With DFT (r2SCAN), we obtain for MgCu2-type CeAl2 a theoretical density of 5.09 g/cm³. Measurements on it find a density of 4.924 g/cm³ (X-ray density).
With DFT (r2SCAN), we obtain for Na2LiCuTe2 (space group R3m) a total magnetic moment per atom of 0.0 μ_B/atom.
Calculations on LiSn (space group P6_2) with DFT (r2SCAN) yield a V/N of 24 Å^3/atom. As measured, LiSn (P2/m) has a volume of 20.53 Å³/atom (diffraction).
With DFT (r2SCAN), we obtain for Cs13Fe2O5 (space group P321) an E_f of -0.9 eV atom⁻¹.
With r²SCAN+rVV10, we obtain for KMn2SbO (space group I4mm) a highest magnetic moment on any atom of 3.58 μ_B, a saturation magnetic polarisation J_s of 0.00 T, a magnitude of the spin polarization at the Fermi level of 0.0 % and a ferromagnetic stabilization energy relative to the lowest competing magnetic order of -343.1 meV per magnetic atom.
With DFT (r2SCAN), we obtain for Cs4P2O7 (space group Cm) a theoretical density of 4.41 g/cm³, a formation energy with respect to competing phases of 41 meV per atom and a cohesive energy E_c of 4.62 eV atom⁻¹.
Calculations on MnFeO2 (space group C2/m) with r²SCAN+U yield a highest magnetic moment on any atom of 4.23 μ_B, a saturation magnetic polarisation J_s of 0.00 T and a ferromagnetic stabilization energy relative to the lowest competing magnetic order of -69 meV per magnetic atom.
Calculations on HSi2O3Br (space group R3) with rev-vdW-DF2 yield an exfoliation energy per unit area of 8.4 meV/Å².
Calculations on EuNiGe (space group Pnma) with DFT (r2SCAN) yield an E_f of -0.5 eV atom⁻¹.
With DFT (r2SCAN), we obtain for Ba2PH (space group R-3m) a high-frequency dielectric constant ε_∞ (r2SCAN) of 6.44.
Calculations on Th7Co3 (space group P6_3mc) with DFT (PBE) yield an E_f of -0.2 eV atom⁻¹.
Calculations on K2Ho4O7 (space group R32) with DFT (r2SCAN) yield a V/N of 24 Å^3/atom.